{"formula": "orthorhombic KAlO₂", "case": "under biaxial strain of +1.6% in the (001) plane", "xc": "r2SCAN", "volume [Å^3/atom]": 14.5, "expt.": "unstrained KAlO2 (Pbca): volume = 14.35 Å³/atom (diffraction)"}
{"formula": "kesterite Ag₂ZnSiS₄", "case": "under biaxial strain of -4.5% in the (001) plane", "xc": "TASK", "calculated smallest direct gap [eV]": 3.211, "expt.": "unstrained Ag2ZnSiS4 (Pc): optical gap = 3.28 eV (at an unstated temperature, by diffuse reflectance spectroscopy)"}
{"formula": "In₂GaAl₂BAs₆", "sg": "P1", "case": "ordered P1 structure with 55% unlike-atom pairs", "xc": "PBEsol", "E_form [eV atom⁻¹]": -0.15}
{"formula": "LaZr₂Si", "sg": "Cmcm", "xc": "MACE-MPA-0 (machine-learned potential)", "E_form [eV atom⁻¹]": -0.45}